DFT results

Crystal, Symmetry, System, Method, Remark, Result, measured
tetragonal Al4SnGeTe2, "I-4, tetragonal", uniaxial strain ∥ [110]: +1.2%, HSE06, -, volume per atom 28.7 A^3/atom, -
trigonal Ga8N3As4Sb, "P3m1, trigonal", -, HSE06, -, calculated band gap E_g 0.00 eV, -
tetragonal Ta2TiNb12, "I4/m, tetragonal", uniaxial strain ∥ [001]: -1.5%, r2SCAN, -, average lateral strain 0.559 %, -
B20 RuGe, -, uniaxial strain ∥ [001]: -0.75%, r²SCAN0, doubtful, calculated minimum vertical band gap 1.436 eV, "unstrained RuGe (B20 cubic, P213): band gap 0.15 eV (ceramic, electrical resistivity)"
cubic SrGeBr6, "Fm-3m, cubic", -, HSE06, -, calculated minimum vertical band gap 1.346 eV; G_H 5.82 GPa; modulus of elasticity (Hill average) 15.85 GPa; elastic constant C11 46.04 GPa; elastic constant C12 5.71 GPa; elastic constant C44 1.63 GPa, -
monoclinic Pt2CoNiAl6, "Pm, monoclinic", +3% (001) biaxial strain, r²SCAN-L, -, DOS within ~0.2 eV of E_F 0.321 states/eV per atom, -
VTeS, P2/m, no spin, HSE06+D3(BJ), -, calculated band gap E_g 0.00 eV, -
B-tantalum pentoxide, "C2/c, monoclinic", +1% (001) biaxial strain, r2SCAN, -, calculated minimum vertical band gap 3.702 eV, "unstrained Ta2O5 (Amm2): band gap 4.0 eV (powder, diffuse reflectance)"
HfSnMo2O10, P-1, -, PBEsol, without LO-TO splitting, highest Γ-point phonon frequency 968 cm^-1, -
monoclinic C7H4Br2S, "P2_1/m, monoclinic", -, r²SCAN+D3(BJ), -, ρ 2.386 g/cm³; ⟨d_NN⟩ 1.310 Å; a-axis lattice constant 4.013 Å; cell length b 14.03 Å; lattice constant c 6.954 Å; β (conventional cell) 95.78 degrees, -
orthorhombic TaNbPt, "Fmmm, orthorhombic", -, HSE06, without LO-TO splitting, highest Γ-point phonon frequency 279 cm^-1, -
monoclinic thiourea (CH4N2S), "P2_1/c, monoclinic", at 4 GPa, rVV10, -, calculated band gap E_g 3.84 eV, -
Ca3Ag3BiP2, P-6, -, PET-MAD-S 1.6 (machine-learned potential), -, minimum optical phonon frequency ω_min at the Γ point (imaginary modes negative) 62.17 cm^-1, -
orthorhombic silicon monotelluride (SiTe), "Cmc2_1, orthorhombic", uniaxial strain ∥ [001]: +0.75%, rev-vdW-DF2, -, calculated band gap E_g 0.35 eV, "unstrained SiTe (amorphous): optical gap 1.24 eV (mobility edge to mobility edge transition, pump-probe reflectivity)"
monoclinic silicon (Si), "C2/m, monoclinic", "(010) plane strained biaxially by +3.6%, remaining dimensions unchanged", DD-r²SCANH, -, calculated band gap E_g 1.18 eV, Si (Fd-3m): band gap 1.14 eV (undoped)
tetragonal Ni3Pt4Cu, "P4/mmm, tetragonal", at 2.5 GPa, r2SCAN, -, calculated band gap E_g 0.00 eV, -